Computed values

Ga3AlN4 (space group R-3m) / DFT-PBE / a-axis lattice constant 2.985 Å / unit cell dimension c 29.27 Å / D_calc 6.445 g/cm³ / average distance from each atom to its closest neighbor 2.102 Å / shortest Al nearest-neighbour distance 2.070 Å / longest center-to-vertex distance in the Al coordination polyhedron 2.070 Å
SbInNi2O6 (space group R3), (0001) plane strained biaxially by +2% / DFT-PBEsol / a-axis lattice constant 5.308 Å / unit cell dimension c 13.66 Å / D_calc 6.723 g/cm³ / average distance from each atom to its closest neighbor 2.038 Å / shortest In nearest-neighbour distance 2.126 Å / longest center-to-vertex distance in the In coordination polyhedron 2.285 Å [experimental value: unstrained SbInNi2O6 (ordered corundum derivative (Ni3TeO6 type), R3): a = 5.216, c = 14.014 Å (powder, hexagonal setting, quoted from earlier experiment)]
alpha-Na2MgPb / DFT-PBEsol / a-axis lattice constant 5.084 Å / unit cell dimension c 10.06 Å / D_calc 4.091 g/cm³ / average distance from each atom to its closest neighbor 3.126 Å [experimental value: a = 5.11 Å (single crystal, 293 K, single-crystal X-ray diffraction)]
MnBPO5 (space group P3121) / PBE+U / a-axis lattice constant 6.423 Å / unit cell dimension c 6.886 Å